DFT results

MgTe [No. 164]
functional: DD-RSH-CAM
calculated VBM–CBM gap: 3.05 eV
experimental value: MgTe (F-43m): band gap 3.67 eV (2 K)